ε-tantalum(III) nitride (P-62m) by HSE06 → atomic volume 11 Å^3/atom [experiment: volume 11.34 Å³/atom (diffraction)]
BaAgGa3 (I4mm) by PBEsol → atomic volume 22 Å^3/atom
Ag4Zn (Immm) by BEEF-vdW → formation energy from the elements 0.0 eV per atom
ZnCuGaAl intermetallic (Cmme) by PET-OMat-S (machine-learned potential) (remark: doubtful: it relaxed to a cell whose proportions differ from the given one's by over 8%) → modulus of rigidity (Hill average) 22.26 GPa, Hill-averaged Young's modulus 60.62 GPa, Poisson's ratio (Voigt–Reuss–Hill average) 0.361, polycrystalline longitudinal sound velocity 4.060 km s⁻¹, v_t (polycrystal) 1.891 km s⁻¹, elastic Debye temperature θ_D 256.8 K
In3Ga2Al2P7 (indium gallium aluminum phosphide) (R3m) by LDA (remark: doubtful: it includes the strain energy of another functional's geometry) → formation energy from the elements -0.3 eV per atom
HfPt2S6 (hafnium platinum sulfide) (C2/m) by rVV10 → atomic volume 21 Å^3/atom
YRu2In2C (yttrium ruthenium indium carbide) (P4/mmm) by r²SCAN+SOC → near-Fermi-level density of states (DOS, window half-width ≈ 0.2 eV) 0.505 states/eV per atom
Co3N (P6322) by HISS (remark: doubtful: the cell isn't fully relaxed) → magnetization M 1.6 Bohr magnetons per atom
calcium wolframate (I41/a), +1.5% shear deformation between [001] and [110] by SOGGA → calculated E_g^dir 4.011 eV
Na4LiInO4 (sodium lithium indium oxide) (C2) by r²SCAN+D3(BJ)-ATM → mean electronic dielectric constant ε_∞ 3.247, orientationally averaged refractive index in the long-wavelength limit 1.802
Zr2PdCu3Al2 intermetallic (P3m1) by PBEsol → near-Fermi-level density of states (DOS, window half-width ≈ 0.2 eV) 0.412 states/eV per atom, modulus of rigidity (Hill average) 67.99 GPa, Hill-averaged Young's modulus 176.3 GPa, elastic tensor component C11 239.0 GPa, elastic tensor component C12 102.9 GPa, elastic tensor component C13 90.63 GPa
CoNi2In2 intermetallic (P3m1) by optPBE-vdW → magnetization M 0.3 Bohr magnetons per atom